Within GGA-PBEsol, an isolated sheet of Zr₂Sn₂SeS₇ is found to have an electron affinity of 6.22 eV.
Within HSE06@PBE, an isolated sheet of monoclinic InGaSe₂ (Cm, No. 8) (thickness 1 layer) (remark: doubtful) is found to have an electron affinity of 3.91 eV.
Measurements on the (10-10) surface of GaN (P63mc) find an electron affinity of 4.06 eV ((10-10) face, scanning tunnelling spectroscopy in vacuum). The (101̄0) surface of gallium nitride (GaN) (film 11.0 angstroms in thickness) was studied in GGA-PBEsol, where its electron affinity equals 4.12 eV.
An isolated sheet of hexagonal PbHgSeTe (P6₃mc, No. 186) (thickness 1 layer) was studied in LAK (remark: doubtful), where its electron affinity equals 5.32 eV.
The (001) surface of monoclinic titanium orthosilicate (TiSiO₄) (P2₁, No. 4) (film 4.8 angstroms in thickness) was studied in GGA-PBEsol, where its electron affinity equals 5.25 eV.
monoclinic YAl₃N₄ (100) (C2/m, No. 12) (film 9.9 angstroms in thickness) was studied in GGA-PBEsol, where its electron affinity equals 2.71 eV.
Within rSCAN, the (100) surface of ZrSi3O8 (Cmmm) (9.1 Å film) is found to have an electron affinity of 4.70 eV.
Within HSE06@PBE, monoclinic Ga₃Al₂P₄As (010) (Cm, No. 8) (film 3.9 angstroms in thickness) is found to have an electron affinity of 3.45 eV.